## NbVMn (Imma)
MACE-MPA-0 (machine-learned potential) results
remark: without LO-TO splitting
top optical phonon: 274 cm-1

## Zn₂NBr (P3m1, #156)
PBE+D3(BJ) results
remark: without LO-TO splitting
top optical phonon: 585 cm-1

## 15R-ZnS, pressure: 9 GPa
PBEsol results
remark: without LO-TO splitting
top optical phonon: 383 cm-1
expt.: ZnS (F-43m) at ambient pressure: highest zone-centre phonon 277 cm⁻¹ (Raman scattering at room temperature)

## GaInS₂ (R3m, #160)
PBE+D3(BJ) results
remark: without LO-TO splitting
top optical phonon: 329 cm-1

## alpha-NiS (P6₃/mmc, #194), biaxial ε∥ = -2.4%, (0001) plane
LDA results
remark: without LO-TO splitting
top optical phonon: 315 cm-1
expt.: unstrained NiS (R3m): highest zone-centre phonon 370 cm⁻¹ (Raman)

## NbCo6Ge3Si3 (P6mm)
MACE-MPA-0 (machine-learned potential) results
remark: without LO-TO splitting
top optical phonon: 385 cm-1

## CdPbSeTe (R3m, #160), pressure: 8 GPa
PET-OMat-S (machine-learned potential) results
remark: without LO-TO splitting
top optical phonon: 164 cm-1

## CdSnCs₂I₆ (P4/m, #83)
PET-OMat-S (machine-learned potential) results
remark: without LO-TO splitting
top optical phonon: 108 cm-1